Computed values

DFT (PBE) gives ZnS (zinc sulphide) (space group P63mc) a theoretical min. direct gap of 2.483 eV. As measured, ZnS (zincblende, F-43m) has a band gap of 3.66 eV (300 K).
GW (G0W0 from PBEsol) predicts that rutile (titanium dioxide) has a theoretical min. direct gap of 3.348 eV. As measured, TiO2 (P42/mnm) has a smallest direct gap of 3.2 eV (rutile).
B3LYP gives SnCSi6 (space group P-42m) (+2.25% uniaxial strain along [001]) (remark: doubtful: the k-points may have missed a band edge, or a crossing of bands) a theoretical min. direct gap of 0.744 eV.
r2SCAN meta-GGA gives Cu2ZnSnS4 (space group I-42m) a theoretical min. direct gap of 0.335 eV.
rev-vdW-DF2 predicts that PtScSb (space group F-43m) (on the lattice of ScNiSb) has a theoretical min. direct gap of 1.810 eV.
PBE0@PBE gives Cd3Mg3SeTe5 (space group P3m1) (+3.6% biaxial strain in the (10-10) plane, other dimensions held) a theoretical min. direct gap of 1.853 eV.
GW (G0W0 from PBE) predicts that NaNO3 (sodium nitrate) (space group R3m) has a theoretical min. direct gap of 6.819 eV.
DFT (PBEsol) predicts that SnCrCuS4 (space group Imma) (+1.5% shear strain between [100] and [001]) has a theoretical min. direct gap of 0.390 eV. In the lab, unstrained SnCrCuS4 (cubic, Fd-3m) shows a band gap of 0.9 eV.
HSE06@PBE predicts that PbCs2Se3 (space group C2/m) (at 6 GPa) has a theoretical min. direct gap of 0.733 eV.
HSE06@PBE predicts that Mg4SnSiO8 (space group P2/m) (at 6 GPa) has a theoretical min. direct gap of 5.410 eV.
DFT-LDA predicts that Sn2BiKO6 (space group Amm2) (+2% uniaxial strain along [010], other dimensions held) has a theoretical min. direct gap of 1.217 eV.
optB86b-vdW gives LiNbS3 (space group R3c) (-4.5% biaxial strain in the (0001) plane, other dimensions held) a theoretical min. direct gap of 0.787 eV.
DFT (PBEsol) gives AgPO3 (silver metaphosphate) (space group Fd-3m) a theoretical min. direct gap of 0.671 eV.
HSE03 gives ZrSe2 (zirconium diselenide) (space group P21/c) a theoretical min. direct gap of 1.240 eV. When ZrSe2 (P-3m1) is measured, the smallest direct gap is 1.61 eV.
HSE06 hybrid DFT predicts that a 2D form of GeSnS2Se2 (-2.4% biaxial strain in its plane) has a theoretical min. direct gap of 0.980 eV.
HSE06@PBE predicts that Zn2SSe (space group P3m1) has a theoretical min. direct gap of 2.614 eV.
HSE06@PBE predicts that Sn2Ge2SSe3 (space group Pm) (+1.8% shear strain between [010] and [001]) has a theoretical min. direct gap of 1.385 eV.
WC gives KTaO3 (KTO) (space group Pm-3m) a theoretical min. direct gap of 2.751 eV. Experimentally, it has a smallest direct gap of 4.35 eV (single crystal, spectroscopic ellipsometry).
HSEsol predicts that a 2D form of Ge2PBr (-1% biaxial strain in its plane) has a theoretical min. direct gap of 1.729 eV.
GFN1-xTB (tight binding) gives 2H-WS2 (space group P63/mmc) (remark: doubtful: it relaxed to a cell whose proportions differ from the given one's by over 8%) a theoretical min. direct gap of 2.151 eV. Measurements on it find a smallest direct gap of 1.97 eV (spectroscopic ellipsometry).
HSE06@PBE gives alpha-gallium(III) oxide (+1.2% uniaxial strain along [11-20]) a theoretical min. direct gap of 4.516 eV. As measured, unstrained Ga2O3 (corundum, R-3c) has a smallest direct gap of 5.32 eV.
PBE0@PBE predicts that ilmenite-type cadmium metastannate has a theoretical min. direct gap of 3.467 eV. Experiment gives CdSnO3 (R-3) a band gap of 3.07 eV (ilmenite).
DFT (PBE) predicts that Zn4BeS5 (space group I-4m2) has a theoretical min. direct gap of 2.410 eV.
r2SCAN meta-GGA gives MoSeTe (space group Pm) (+1.6% biaxial strain in the (001) plane) a theoretical min. direct gap of 0.799 eV.
HSE06@PBE gives a 2D form of GeS (germanium monosulfide) a theoretical min. direct gap of 2.048 eV.
PBE0 gives CsSbF6 (cesium hexafluoroantimonate) (space group R-3) a theoretical min. direct gap of 7.908 eV.
HSE06@PBE predicts that MoWS3Se (space group P3m1) (-1.5% biaxial strain in the (0001) plane, other dimensions held) has a theoretical min. direct gap of 2.046 eV.
HSE06@PBE predicts that α-PbO2-type SnO2 (space group Pbcn) has a theoretical min. direct gap of 2.608 eV. Measurements on SnO2 (Pbcn) find a band gap of 3.74 eV (film, optical transmission).
HSE06 hybrid DFT gives Zn2C (space group Fm-3m) a theoretical min. direct gap of 0.840 eV.
DFT (PBEsol) gives ZrSiO4 (zirconium silicate) (space group P21/m) a theoretical min. direct gap of 4.285 eV.
DFT (PBE) predicts that PbAs2S4 (space group Pnma) (-0.75% biaxial strain in the (010) plane) has a theoretical min. direct gap of 0.907 eV.
PBE0 gives ZnGeN2 (zinc germanium nitride) (space group P3m1) a theoretical min. direct gap of 1.049 eV. When ZnGeN2 (beta-NaFeO2-type orthorhombic, Pna21) is measured, the band gap is 3.4 eV (powder, UV-vis diffuse reflectance).